Computed values

compound	space group	case	method	remark	result	lab value
TiMoAl<sub>6</sub>	C2/m	neutral Mo-on-Al antisite (next to 8 Al, 2 Mo and 2 Ti), 24 atoms/cell	DFT (r2SCAN)	-	average outward relaxation of the first-neighbor shell around the defect -0.002 angstrom; maximum change in position of a host atom 0.101 angstrom	-
Ta<sub>2</sub>WReS<sub>8</sub>	Pmm2	neutral S vacancy (next to 2 Ta and 1 W), 24 atoms/cell	PBE+D3(BJ)	-	N(E) within ~0.4 eV of E<sub>F</sub> 0.188 states/eV per atom	-
Pb<sub>2</sub>SnO<sub>3</sub>	P2<sub>1</sub>/m	ultrathin sheet, 1-layer slab	DFT (LDA)	-	electron affinity 2.15 eV	-
CaBe<sub>2</sub>Ge<sub>2</sub>	P4/nmm	-	DFT (r2SCAN)	-	N(E) within ~0.4 eV of E<sub>F</sub> 0.142 states/eV per atom	-
TiMoN	P3m1	neutral Ti-on-Mo antisite, relative to the pure elements, supercell of 27 atoms	DFT (LDA)	doubtful: it includes the strain energy of another functional's geometry	formation energy E<sub>f</sub> -1.59 eV	-
Pb<sub>5</sub>S<sub>4</sub>Se(100) slab	I4/mmm	film thickness 8.3 Å	hybrid DFT (HSE06)	-	electron affinity 3.21 eV	-
Hf5ZrGa2N2	Cm	-	PET-MAD-S 1.6 (machine-learned potential)	-	bulk elastic modulus 129 GPa	-
MgZn2O3	P3m1	Mn substituting for Zn (site 1 of 4), 1 in 12	BLYP	-	calculated maximum gap around the Fermi energy 0.610 eV; calculated electronic gap between occupied and empty levels 0.114 eV	MgZn2O3 (alloy, P63mc): band gap 3.99 eV (film, optical transmission)
Ga5AlN6	P31m	-	mBJ	-	calculated maximum gap around the Fermi energy 3.429 eV; calculated electronic gap between occupied and empty levels 3.429 eV	-
Ga<sub>3</sub>Se<sub>2</sub>S	Cm	ultrathin sheet, 1-layer slab	PBE+D3(BJ)	-	cleavage energy 0.30 J/m^2	-
CoNiGeSi(110) slab	Pmm2	film thickness 8.9 Å	DFT (r2SCAN)	doubtful: the cells may differ in a second way, such as a distortion that only some of them made, so their differences needn't come from the stated change	γ<sub>surf</sub> 1.13 J/m^2	-
YCuAs2	P4/nmm	(100) surface, 5.8 Å film	DFT (r2SCAN)	-	mean nearest-neighbour (NN) spacing 2.606 angstrom; vertical distance between the film's topmost and bottommost nuclei 4.419 angstrom; shortest interatomic distance d<sub>min</sub> 2.361 angstrom	-
rutile VO2	P42/mnm	(100) surface, 6.8 Å film	DFT (PBEsol)	doubtful	spin polarisation near the Fermi level 76.11 %	-
ZrScBC<sub>2</sub>	Cmcm	-	DFT (r2SCAN)	-	density ρ 4.768 g cm⁻³; mean nearest-neighbour (NN) spacing 1.796 angstrom; a 4.718 angstrom; b lattice parameter 10.69 angstrom; lattice parameter c 4.721 angstrom; average bond length from Sc to its 5 closest atoms 2.338 angstrom	-
Ba<sub>4</sub>Pd<sub>8</sub>PN<sub>3</sub>Sb<sub>4</sub>	I4mm	-	DFT (PBEsol)	-	N(E) within ~0.4 eV of E<sub>F</sub> 0.624 states/eV per atom	-
Sn4S6TeSe	R3m	-	DFT (PBEsol)	-	calculated energy gap 0.17 eV	-
Ga5P4As	Cm	(010) surface, 3.9 Å film	HSE06@PBE	-	VBM depth below vacuum 5.94 eV	-
orthorhombic zinc monoantimonide(001) slab	-	film thickness 12.1 Å	DFT (r2SCAN)	-	mean nearest-neighbour (NN) spacing 2.599 angstrom; vertical distance between the film's topmost and bottommost nuclei 10.19 angstrom; shortest interatomic distance d<sub>min</sub> 2.538 angstrom	-
Ti2S3Te	P3m1	-	DFT (LDA)	-	E<sub>form</sub> -1.21 eV/atom	-
WVSe<sub>4</sub>	P-6m2	neutral W vacancy, 24 atoms/cell	DFT (r2SCAN)	-	N(E) within ~0.4 eV of E<sub>F</sub> 0.424 states/eV per atom; spin polarisation near the Fermi level -8.67 %; cell spin magnetic moment 3.994 μB; largest local spin magnetic moment μ<sub>spin</sub> 1.086 μB	-
ReGe2	C2/m	(100) surface, 8.0 Å film	DFT (r2SCAN)	-	calculated energy gap 0.00 eV	-
GeSiO<sub>4</sub>	Cmmm	neutral Si vacancy, relative to the pure elements, supercell of 24 atoms	SevenNet-0 (machine-learned potential)	-	formation energy E<sub>f</sub> 14.53 eV	-
orthorhombic perovskite barium zirconium trisulfide(001) slab	-	film thickness 10.4 Å	HSE06@PBE	-	calculated minimum direct band gap 2.112 eV	bulk BaZrS3 (distorted perovskite, Pnma): band gap 1.85 eV (ceramic, optical measurement)
VWGe<sub>2</sub>Si<sub>2</sub>(110) slab	P4/mmm	film thickness 6.8 Å	DFT (r2SCAN)	-	N(E) within ~0.2 eV of E<sub>F</sub> 0.861 states/eV per atom	-